| Formula | Symmetry | Theory | Remark | Formation energy [eV/atom] | lab value |
|---|---|---|---|---|---|
| trigonal Fe3Co4Pt3 | P3m1 | GGA-PBEsol | - | 0.07 | - |
| orthorhombic CaLaGeSn | Amm2 | SG4 | - | -0.77 | - |
| rhombohedral Sc4Pd3 | R-3m | HSE06 | - | -0.87 | - |
| rhombohedral Ba4AsO6 | R-3c | MACE-MPA-0 (machine-learned potential) | - | -2.32 | - |
| monoclinic AuSnBi | C2 | WC | doubtful: it includes the strain energy of another functional's geometry | -0.03 | - |
| orthorhombic Y2CrNiGe4 | Amm2 | LDA | not the ground state; doubtful: it includes the strain energy of another functional's geometry | -0.52 | - |
| trigonal Hf6C2B | P-31c | GGA-PBEsol | - | -0.56 | - |
| monoclinic Al3B3N5As | Cm | PET-MAD-S 1.6 (machine-learned potential) | doubtful: it includes the strain energy of another functional's geometry | -0.67 | - |
| trigonal Hf2ZrSn2Se10 | P-3m1 | vdW-DF-cx | doubtful: it includes the strain energy of another functional's geometry | -0.99 | - |
| D022 VAl3 | - | RPA@r²SCAN | - | -0.31 | formation enthalpy -111 kJ/mol, or -0.288 eV per atom (at 298 K, by calorimetry) |
| triclinic C11H15AuCl2N2O2 | P1 | GGA-PBEsol | doubtful: it includes the strain energy of another functional's geometry | -0.25 | - |
| monoclinic V2W5 | C2/m | GGA-PBEsol | - | -0.09 | - |